Calculated properties

Formula & Symmetry & lab value & Theory & Bulk elastic modulus [GPa] \\
\hline
Rh7In & Fm-3m & - & r2SCAN meta-GGA & 248 \\
CuInSnS4 & I-4 & - & r2SCAN meta-GGA & 38 \\
Sb3AsTe3 & R-3m & - & r2SCAN+rVV10 & 36 \\
pyrochlore Cd2Ta2O7 & - & - & r2SCAN+rVV10 & 178 \\
Au2S & Pn-3m & bulk modulus = 18.6 GPa (cubic cuprite-type, powder, 300 K, diamond-anvil cell synchrotron XRD) & r2SCAN meta-GGA & 78 \\
Pt7InSi2 & I4/mmm & - & r2SCAN meta-GGA & 223 \\
V2C & P-3m1 & - & r2SCAN+rVV10 & 241 \\
Cr2Ta2O11 & R-3m & - & r2SCAN+U+rVV10 & 49 \\